Simulation summary

| Compound | Space group | System | Method | Remark | Cell volume per atom [Å^3/atom] | expt. |
|---|---|---|---|---|---|---|
| ScYO4 | Cm | +1% biaxial strain in the (010) plane | r²SCAN | - | 11.8 | - |
| Ga2Al3InN6 | Cm | - | PBEsol | - | 11.5 | - |
| HgZrSe2 | R3m | - | r²SCAN | - | 28.9 | - |
| CoB | Pnma | -3% biaxial strain in the (010) plane | TM | - | 7.3 | unstrained CoB (Pnma): volume = 7.86 Å³/atom (diffraction) |
| Ti2H | C2/m | - | PET-OMAD-S (machine-learned potential) | - | 11.4 | - |
| Hf3Pd3CuAu2In3 | Imm2 | - | PBEsol | - | 17.5 | - |
| GaTi3N | Pm-3m | - | PET-OMAD-S (machine-learned potential) | - | 13.4 | - |
| GaInSc2N4 | Cmmm | - | PBEsol | - | 11.1 | - |
| Sc3Y2N5 | I4/mmm | - | r²SCAN | - | 12.9 | - |
| TiSiO4 | I4_1/a | - | r²SCAN+D3(BJ) | - | 8.8 | - |
| ZnLiPO4 | I-4 | -0.5% uniaxial strain along [100] | MACE-MPA-0 (machine-learned potential) | - | 12.4 | unstrained ZnLiPO4 (Cc): volume = 12.02 Å³/atom (diffraction) |
| Mg2NiZn | Fm-3m | - | LDA | - | 14.5 | - |
| TaLaBa2O6 | R-3 | - | r²SCAN-L | - | 16.2 | - |
| SO3 | P2_1/c | - | HSE06+D3(BJ) | - | 13.3 | volume = 13.78 Å³/atom (diffraction) |
| Mn2GeSe4 | Cmmm | - | HSE06 | not the ground state | 22.4 | Mn2GeSe4 (Pnma): volume = 23.35 Å³/atom (diffraction) |
| AlGa2ScN4 | Cmmm | +3% biaxial strain in the (010) plane | PBEsol | - | 9.9 | - |